PBE+D3(BJ) gives ordered Li3SCl0.5I0.5 [P4/mmm, no. 123] a lowest q = 0 optical phonon frequency ν_opt (minus sign if imaginary) of -117.8 cm-1.

GGA-PBEsol predicts that Zr6NiZn [Pm-3, no. 200] has an a of 5.366 angstrom, a ρ_calc of 7.217 g/cm3 and a mean nearest-neighbour distance of 2.732 angstrom.

GGA-PBEsol gives Fe4Co [Fmmm] a spin polarization near the Fermi level of 7.77 % and a largest single-site spin moment (m_max) of 2.377 μB.

PET-OMat-S (machine-learned potential) gives CsCl-type ZrRu a volume per atom of 17.5 Å³ per atom. Measurements on it find a volume of 17.16 Å³/atom (diffraction).

WC predicts that CoSi2 (cobalt disilicide) [Cmce, no. 64] has a N(E) within ~0.4 eV of E_F of 0.292 states/eV per atom.

PW91 predicts that HfO2 (hafnium dioxide) [P4_2/nmc, no. 137] (remark: doubtful: it includes the strain energy of another functional's geometry) has an energy relative to the fluorite phase of -25.39 meV/atom.

WC gives ZrGe3O8 [C222, no. 21] an average electron effective mass of 0.38 m_e.

LDA predicts that Sc3LaN [Pm-3m, no. 221] has a lowest q = 0 optical phonon frequency ν_opt (minus sign if imaginary) of 112.1 cm-1.